In the lab, SrBiO3 (P21/c) shows a volume of 15.38 Å³/atom (diffraction). At the r2SCAN level, SrBiO₃ [#12] shows a mean atomic volume of 15.7 A^3/atom. According to LDA, Ga2Br3I3 [P-6] (at 3 GPa) has a mean atomic volume of 29.1 A^3/atom. At the PET-OMAD-S (machine-learned potential) level, Ta₆HgAu [#123] shows a mean atomic volume of 17.7 A^3/atom. When C7H6ClNO2 (P-1) is measured, the volume is 10.99 Å³/atom (293 K, diffraction). At the rVV10 level, C₇H₆ClNO₂ [#2] shows a mean atomic volume of 10.2 A^3/atom. According to MACE-MPA-0 (machine-learned potential), Hf₅C₄O [#71] has a mean atomic volume of 12.4 A^3/atom. According to PBEsol, Ag₄CuNiSn₂ [#6] (+0.5% uniaxial strain along [100]) has a mean atomic volume of 16.5 A^3/atom. In the lab, PtSe2 (P-3m1) shows a volume of 20.18 Å³/atom (diffraction). At the r²SCAN+D3(BJ) level, 1T-PtSe₂ shows a mean atomic volume of 20.9 A^3/atom. At the r2SCAN level, ScInCr₂O₈ [#164] shows a mean atomic volume of 15.9 A^3/atom. At the r²SCAN+D3(BJ) level, HfS₃ [#11] (-0.5% uniaxial strain along [010]) shows a mean atomic volume of 20.2 A^3/atom. At the PET-MAD-S 1.6+D3(BJ) (machine-learned potential) level, K3AlF6 [Fm-3m] (started as Immm) shows a mean atomic volume of 15.3 A^3/atom. At the r²SCAN+rVV10 level, Sc₄PtCo₂Ga [#166] shows a mean atomic volume of 16.9 A^3/atom. According to r²SCAN+D4, C2Cl4N3P [Cmcm] has a mean atomic volume of 19.4 A^3/atom. As measured, Zn2TiO4 (P4122) has a volume of 10.81 Å³/atom (diffraction). At the PBEsol level, Zn₂TiO₄ [#91] shows a mean atomic volume of 10.8 A^3/atom. According to mBEEF, InGa3BAs5 [R3m] (at 4 GPa) has a mean atomic volume of 21.0 A^3/atom. At the r2SCAN level, Ba₅Se₂S₂Te [#71] shows a mean atomic volume of 36.7 A^3/atom. At the PET-OMat-S (machine-learned potential) level, Sn2C9Si5 [R3m] shows a mean atomic volume of 11.6 A^3/atom. At the PBEsol level, CdHg₃STe₃ [#38] (+1% biaxial strain in the (001) plane) shows a mean atomic volume of 32.2 A^3/atom. At the HSE06+D3 level, SnS₂ [#166] shows a mean atomic volume of 23.7 A^3/atom. At the PBEsol level, Mo₂As₂P [#44] (Imm2 order with 10% unlike pairs) shows a mean atomic volume of 16.7 A^3/atom. Experimentally, CuInTe2 (I-42d) has a volume of 29.33 Å³/atom (diffraction). According to SevenNet-0 (machine-learned potential), chalcopyrite CuInTe₂ has a mean atomic volume of 31.2 A^3/atom. Experimentally, unstrained CuSbS2 (Pnma) has a volume of 20.69 Å³/atom (diffraction). According to PBEsol, chalcostibite CuSbS₂ (-1.2% uniaxial strain along [010]) has a mean atomic volume of 19.9 A^3/atom. According to PBEsol, Ga₃BP₄ [#121] (at 6 GPa) has a mean atomic volume of 16.7 A^3/atom. According to PET-OMat-S (machine-learned potential), MnCo2Zn [Fm-3m] has a mean atomic volume of 11.3 A^3/atom. According to SevenNet-l3i5 (machine-learned potential), ordered Cd₀.₂₅Hg₀.₇₅Se [#160] has a mean atomic volume of 30.7 A^3/atom.